Simulation summary

Task: estimate the DFT (PBEsol) result for jacutingaite (Pt2HgSe3).
Answer: mean atomic volume 21 Å³ per atom
In the lab, Pt2HgSe3 (C2/m) shows a volume of 23.82 Å³/atom (diffraction).

Task: estimate the PET-MAD-S 1.6 (machine-learned potential) result for Nb6CN2 (No. 149).
Answer: mean atomic volume 14 Å³ per atom

Task: estimate the DFT (PBE) result for In5AlN4P2 (No. 8) (under uniaxial strain of +1.2% in the [100] direction).
Answer: mean atomic volume 18 Å³ per atom

Q: What does DFT-LDA give for NaS (No. 194)?
A: The mean atomic volume is 25 Å³ per atom.
In the lab, NaS (R-3m) shows a volume of 26.23 Å³/atom (diffraction).

Q: What does DFT (PBE) give for Al6P5As (P-4m2) (at 1 GPa)?
A: The mean atomic volume is 21 Å³ per atom.

Q: What does MACE-MPA-0 (machine-learned potential) give for LaB2O4Cl (No. 2) (at 8 GPa)?
A: The mean atomic volume is 13 Å³ per atom.
As measured, LaB2O4Cl (P-1) at ambient pressure has a volume of 13.53 Å³/atom (diffraction).

Task: estimate the PBE+D3 result for Al2B2N3P (No. 25).
Answer: mean atomic volume 14 Å³ per atom

Q: What does SevenNet-l3i5 (machine-learned potential) give for ZrYAg6 (No. 166)?
A: The mean atomic volume is 20 Å³ per atom.